{"compound": "antifluorite K₂Se", "space_group": "Fm3̄m", "system": "at 4 GPa", "method": "PBE", "volume [Å³ per atom]": 33, "lab value": "K2Se (Fm-3m) at ambient pressure: volume 37.69 Å³/atom (diffraction)"}
{"compound": "rock-salt CaSe", "space_group": "Fm3̄m", "system": "-1% biaxial strain in the (001) plane", "method": "PET-MAD-S 1.6 (machine-learned potential)", "volume [Å³ per atom]": 26}
{"compound": "cubic strontium lead fluoride SrPb₃F₈", "space_group": "Pm3̄m", "method": "PBEsol", "volume [Å³ per atom]": 17}
{"compound": "trigonal intermetallic W₂Nb", "space_group": "P3̄m1", "method": "PBEsol", "volume [Å³ per atom]": 16}
{"compound": "2H-Si", "system": "-3% biaxial strain in the (10-10) plane", "method": "PBE", "volume [Å³ per atom]": 20, "lab value": "unstrained Si (Fd-3m): volume 20.02 Å³/atom (298 K, diffraction)"}
{"compound": "cubic intermetallic CsBi₂", "space_group": "Fd3̄m", "method": "PET-OMAD-S (machine-learned potential)", "volume [Å³ per atom]": 37}
{"compound": "defect chalcopyrite ZnAl₂Se₄", "method": "PBEsol", "volume [Å³ per atom]": 24, "lab value": "volume 23.58 Å³/atom (diffraction)"}
{"compound": "orthorhombic ordered W₀.₅Mo₀.₅N", "space_group": "Imm2", "method": "r2SCAN", "volume [Å³ per atom]": 10}
{"compound": "rutile-type RuO₂", "method": "PBEsol", "volume [Å³ per atom]": 10, "lab value": "volume 10.46 Å³/atom (diffraction)"}
{"compound": "cubic intermetallic CsAu", "space_group": "Pm3̄m", "system": "+0.8% biaxial strain in the (110) plane", "method": "SevenNet-0+D3(BJ) (machine-learned potential)", "volume [Å³ per atom]": 39, "lab value": "unstrained CsAu (Pm-3m): volume 38.60 Å³/atom (293 K, diffraction)"}
{"compound": "rhombohedral ordered Cd₀.₅Mg₀.₅Te", "space_group": "R3m", "method": "PBEsol", "volume [Å³ per atom]": 34}
{"compound": "hexagonal intermetallic NaIn₂", "space_group": "P6₃/mmc", "method": "r2SCAN", "volume [Å³ per atom]": 26}
{"compound": "trigonal GaAl₂PSb₂", "space_group": "P3m1", "method": "r2SCAN", "volume [Å³ per atom]": 26}
{"compound": "fluorite CaF₂", "system": "-3% biaxial strain in the (001) plane", "method": "PET-MAD-S 1.6 (machine-learned potential)", "volume [Å³ per atom]": 13, "lab value": "unstrained CaF2 (Fm-3m): volume 13.59 Å³/atom (diffraction)"}
{"compound": "HfTi2C3", "space_group": "I4/mmm", "method": "r2SCAN", "volume [Å³ per atom]": 11}
{"compound": "trigonal ordered In₀.₅Ga₀.₅P", "space_group": "P3m1", "method": "PBEsol", "volume [Å³ per atom]": 23}